PdPt2 (space group P-3m1, trigonal)
functional: EAM (force field)
lowest zone-center optical phonon frequency (negative if imaginary): 65.47 cm-1

ferroelectric LiTaO3 (space group R3c), +0.75% uniaxial strain along [11-20]
functional: r2SCAN
lowest zone-center optical phonon frequency (negative if imaginary): 143.0 cm-1

SnSiGe2 (space group P-4m2, tetragonal), [001] axis strained uniaxially by +1.2%
functional: r2SCAN
lowest zone-center optical phonon frequency (negative if imaginary): 49.62 cm-1

TiTa (space group Cmmm, orthorhombic)
functional: SevenNet-l3i5 (machine-learned potential)
lowest zone-center optical phonon frequency (negative if imaginary): 74.25 cm-1

Ta2O5 (space group Pmmn, orthorhombic)
functional: PBE
lowest zone-center optical phonon frequency (negative if imaginary): 24.55 cm-1
mean electronic dielectric constant ε_∞: 5.250
direction-averaged n(0): 2.291
experiment: Ta2O5 (phase not stated): electronic permittivity 4.84 (refractive index squared), refractive index 2.24 (single crystal, at 514.5 nm)

Ga2AlB3N6 (space group P3m1, trigonal)
functional: PET-OMat-S (machine-learned potential)
lowest zone-center optical phonon frequency (negative if imaginary): 103.9 cm-1

Al2InN3 (space group Immm, orthorhombic)
functional: PBE
lowest zone-center optical phonon frequency (negative if imaginary): -99.86 cm-1

antifluorite Li2Te (space group Fm-3m), -4.5% uniaxial strain along [001]
functional: PBE
lowest zone-center optical phonon frequency (negative if imaginary): 250.7 cm-1
mean electronic dielectric constant ε_∞: 5.037
direction-averaged n(0): 2.244
linear birefringence (e-ray index minus o-ray index): -0.029

LaAlO3 (space group I4/mcm, tetragonal)
functional: PBE
lowest zone-center optical phonon frequency (negative if imaginary): -41.49 cm-1

ScZr2V (space group Pmm2, orthorhombic)
functional: PET-OMat-S (machine-learned potential)
lowest zone-center optical phonon frequency (negative if imaginary): 72.97 cm-1

CsCl-type AlNi, +3% biaxial strain parallel to (111)
functional: PBE
lowest zone-center optical phonon frequency (negative if imaginary): 242.5 cm-1

KNbO3 (space group Pm-3m, cubic)
functional: PET-OMat-S (machine-learned potential)
lowest zone-center optical phonon frequency (negative if imaginary): -215.3 cm-1

AlBN2 (space group P3m1, trigonal), -2.4% biaxial strain parallel to (0001)
functional: PBE
lowest zone-center optical phonon frequency (negative if imaginary): 302.8 cm-1
mean electronic dielectric constant ε_∞: 4.920

PtS2, sheet, +4.8% biaxial strain in its plane
functional: PBE
lowest zone-center optical phonon frequency (negative if imaginary): 264.5 cm-1

CSi3 (space group R3m, rhombohedral)
functional: CHGNet 0.3.0 (machine-learned potential)
lowest zone-center optical phonon frequency (negative if imaginary): 118.0 cm-1

wurtzite MgO, [11-20] axis strained uniaxially by +0.8%
functional: PBEsol
lowest zone-center optical phonon frequency (negative if imaginary): 195.9 cm-1
mean electronic dielectric constant ε_∞: 3.013
experiment: unstrained MgO (phase not stated): electronic permittivity 2.95 (optical frequencies)

β-Si3N4 (space group P63/m), -0.75% biaxial strain in the (0001) plane
functional: PBE
lowest zone-center optical phonon frequency (negative if imaginary): 171.7 cm-1
mean electronic dielectric constant ε_∞: 4.265
experiment: unstrained Si3N4 (P63/m): electronic permittivity 4

MoS2, 2D sheet, in-plane strain: +4.5%, biaxial
functional: REBO (force field)
lowest zone-center optical phonon frequency (negative if imaginary): 276.8 cm-1

HfZrS2Se2 (space group P-3m1, trigonal)
functional: PBE+D3(BJ)
lowest zone-center optical phonon frequency (negative if imaginary): 26.43 cm-1

WSSe (space group P-3m1, trigonal)
functional: PBE+D3(BJ)
lowest zone-center optical phonon frequency (negative if imaginary): 27.89 cm-1

Zr3GeSn2 (space group Cm, monoclinic)
functional: MACE-MPA-0 (machine-learned potential)
lowest zone-center optical phonon frequency (negative if imaginary): 51.18 cm-1

BaTiSe3 (space group Amm2)
functional: SevenNet-l3i5 (machine-learned potential)
lowest zone-center optical phonon frequency (negative if imaginary): 30.86 cm-1

AlSe (space group I4/mcm)
functional: r2SCAN
lowest zone-center optical phonon frequency (negative if imaginary): -135.9 cm-1

GaB3N2P2 (space group Imm2, orthorhombic), +1.6% biaxial strain in (010), no Poisson relaxation
functional: GFN1-xTB (tight binding)
lowest zone-center optical phonon frequency (negative if imaginary): -193.0 cm-1

GeSi5 (space group I-4m2, tetragonal), -1.5% biaxial strain in (110), no Poisson relaxation
functional: Tersoff (force field)
lowest zone-center optical phonon frequency (negative if imaginary): 166.0 cm-1

In2GaAlO6 (space group P-6m2)
functional: PBE
lowest zone-center optical phonon frequency (negative if imaginary): 85.35 cm-1
mean electronic dielectric constant ε_∞: 4.287
direction-averaged n(0): 2.071

V6PbGe (space group P-6m2, hexagonal)
functional: PET-OMAD-S (machine-learned potential)
lowest zone-center optical phonon frequency (negative if imaginary): 68.12 cm-1

HfSiSe (space group P4/nmm, tetragonal)
functional: PBE
lowest zone-center optical phonon frequency (negative if imaginary): 91.28 cm-1

Sc2GaAlO6 (space group R3, rhombohedral)
functional: MACE-MPA-0 (machine-learned potential)
lowest zone-center optical phonon frequency (negative if imaginary): 184.5 cm-1

hexagonal close-packed Mg, +3% biaxial strain parallel to (10-10)
functional: PET-OMAD-S (machine-learned potential)
lowest zone-center optical phonon frequency (negative if imaginary): 119.6 cm-1

TiCoAgAl (space group P4mm, tetragonal), -2.4% biaxial strain parallel to (001)
functional: MACE-MPA-0 (machine-learned potential)
lowest zone-center optical phonon frequency (negative if imaginary): 94.07 cm-1

HfSeTe (space group P2/m), -1.2% uniaxial strain along [100]
functional: MACE-MPA-0+D3(BJ) (machine-learned potential)
lowest zone-center optical phonon frequency (negative if imaginary): 53.21 cm-1